Computed values

Within HSE03, ZnMg2O3 (space group #164) (biaxially strained by +3% in the (0001) plane) is found to have a calculated minimum direct energy gap of 4.460 eV. Within LDA (VWN), CaNa2OF2 (space group #123) (biaxially strained by +1% in the (001) plane) is found to have a calculated minimum direct energy gap of 1.991 eV. Experiment gives MgO (Fm-3m) a band gap of 7.8 eV (direct). MgO (space group #225) was studied in DFT-HSE06, where its calculated minimum direct energy gap equals 6.202 eV. AlGa5P6 (space group #156) was studied in HSE06@PBE, where its calculated minimum direct energy gap equals 2.428 eV. Experiment gives BiTeCl (P63mc) a band gap of 0.77 eV (an absorption edge that doping may raise slightly, at 5 K, by infrared transmission, on thin flakes). Within DFT-HSE06, BiTeCl (space group P63mc) is found to have a calculated minimum direct energy gap of 1.701 eV. SnGe5Se6 (space group Pm) was studied in DFT-PBEsol (remark: doubtful: the gap is so narrow that the bands may be crossed or inverted), where its calculated minimum direct energy gap equals 0.127 eV. HfSiC2 (space group #160) was studied in DFT-r2SCAN, where its calculated minimum direct energy gap equals 1.582 eV. In3Ru (space group #136) was studied in HSE06@PBE, where its calculated minimum direct energy gap equals 1.089 eV. Experimentally, SnS2 (CdI2 type, P-3m1) has a smallest direct gap of 2.88 eV (single crystal, forbidden direct transitions, optical absorption). Within DFT (LDA), SnS2 (space group #122) is found to have a calculated minimum direct energy gap of 1.410 eV. Within PBE0@PBE, Al3Ga2InAs6 (space group #8) (using the InGa2Al3P6 cell parameters) is found to have a calculated minimum direct energy gap of 2.689 eV. As measured, TiO2 (anatase, I41/amd) has a smallest direct gap of 3.5 eV. Within DFT (LDA), baddeleyite TiO2 is found to have a calculated minimum direct energy gap of 2.219 eV.